First-principles data

We ran r²SCAN on trigonal MgCdZn$_2$S$_4$ [P3m1] and found that its calculated band gap E$_g$ is 2.3 eV. We ran PET-OMAD-S (machine-learned potential) on γ-TiAl [P4/mmm] and found that its formation energy from the elements is -0.4 eV per atom. In the lab, it shows a formation enthalpy of -72.7 kJ/mol. When triclinic RhSb$_2$Se$_8$ [P$\bar{1}$] is calculated with GGA-PBE, the compression modulus is 40 GPa. When rhombohedral NaLiTa$_2$O$_6$ [R3] is calculated with r²SCAN, the volume per atom is 11 Å³/atom. We ran GGA-PBE on the (010) orthorhombic vanadium(IV) oxide surface [Pnma] (3.9 Å film) and found that its calculated band gap E$_g$ is 0.0 eV. In experiments on bulk VO2 (monoclinic M1, P21/c), the optical gap is 0.6 eV (insulating phase). We ran GGA-PBEsol on the (100) tetragonal CaCo$_2$P$_2$ surface [I4/mmm] (3.8 Å film) and found that its surface energy γ is 1.6 J/m2. When a sheet of 1T-HfS2 [P-3m1] (3 layers) is calculated with GGA-PBEsol, the valence band maximum below the vacuum level is 6.4 eV. When rhombohedral InAlS$_3$ [R32] is calculated with MACE-MPA-0 (machine-learned potential), the elastic stiffness c44 is 24.95 GPa, the frequency of the highest optical mode at Γ in the computed cell is 337.5 cm^-1, the Voigt-Reuss-Hill Poisson ratio ν$_{VRH}$ is 0.339, the longitudinal wave velocity of the polycrystalline aggregate is 5.573 km/s, the isotropic aggregate V$_S$ is 2.750 km/s and the elastic-constant Debye temperature T$_D$ is 338.4 K. We ran GGA-PBEsol on the (110) monoclinic ordered Ge$_{0.75}$Si$_{0.25}$ surface [C2/m] (7.6 Å film, hydrogen-capped) and found that its slab thickness between the outermost non-H nuclei is 7.572 Å and its closest contact distance among atoms other than hydrogen is 2.349 Å. We ran GGA-PBE on the (110) tetragonal W$_2$AlSi$_3$ surface [P4mm] (4.6 Å film) and found that its surface energy γ is 2.1 J/m2. When tetragonal HfTiSiGeO$_8$ [I$\bar{4}$m2] is calculated with WC (remark: doubtful), the electron effective mass is 4.63 m0. When beta-bismuth(III) fluoride is calculated with GGA-PBEsol, the volume per atom is 13 Å³/atom. Measurements on BiF3 (Fm-3m) find a volume of 12.09 Å³/atom (295 K, diffraction). We ran GGA-PBE on the (10-11) surface of ilmenite-type NaNbO3 [R-3] (17.9 Å film) and found that its valence band maximum below the vacuum level is 6.5 eV. We ran GGA-PBEsol on V3Al [Pm-3n] and found that its largest local magnetic moment (spin contribution) is 0.196 Bohr magnetons. When the (110) cubic NaIn surface [Pm$\bar{3}$m] (16.1 Å film) is calculated with DFT-LDA, the average DOS within approximately ±0.2 eV of the Fermi level is 0.536 states/eV per atom. When the (110) surface of Heusler VMn2Al [Fm-3m] (8.1 Å film) is calculated with DFT-LDA (remark: doubtful), the calculated band gap E$_g$ is 0.0 eV. We ran GGA-PBE on the (10-10) surface of Mg2ZnO3 [P-3m1] (5.2 Å film) and found that its electron affinity χ is 4.1 eV. We ran r²SCAN on orthorhombic CsAuO [Cmcm] and found that its volume per atom is 31 Å³/atom. Experiment gives CsAuO (I4/mmm) a volume of 26.54 Å³/atom (diffraction). We ran GGA-PBE on a neutral N interstitial in Al2NP [R3m] (under +0.75% of biaxial strain in the (0001) plane (on the ordered crystal's own axes), 28-atom cell, from the pure elements) and found that its formation enthalpy is 0.5 eV. We ran mBJ on cubic Ba$_2$ZrTiO$_6$ [Fm$\bar{3}$m] and found that its calculated largest energy gap near the Fermi level is 3.269 eV and its calculated electronic gap between occupied and empty levels is 3.269 eV. As measured, Ba2ZrTiO6 (alloy, Pm-3m) has a band gap of 3.3 eV (diffuse reflectance). We ran rev-vdW-DF2 on a neutral interstitial Li atom (Li$_{\mathrm{i}}$) in orthorhombic NbWMo$_2$S$_8$ [Pmm2] (24-atom cell, from the pure elements) (remark: doubtful: the cells may differ in a second way, such as a distortion that only some of them made, so their differences needn't come from the stated change) and found that its formation enthalpy is -2.1 eV. When the (001) cubic zirconium(III) nitride surface (6.8 Å film) is calculated with GGA-PBE, the average DOS within approximately ±0.2 eV of the Fermi level is 0.314 states/eV per atom. We ran r2SCAN+rVV10 on monoclinic GaAl$_3$B$_2$AsP$_5$ [Cm] and found that its harmonic mean of the directional hole effective masses is 0.331 m0. When a two-dimensional (2D) nanosheet of titanium(IV) selenide is calculated with RPBE, the electron work function is 5.3 eV.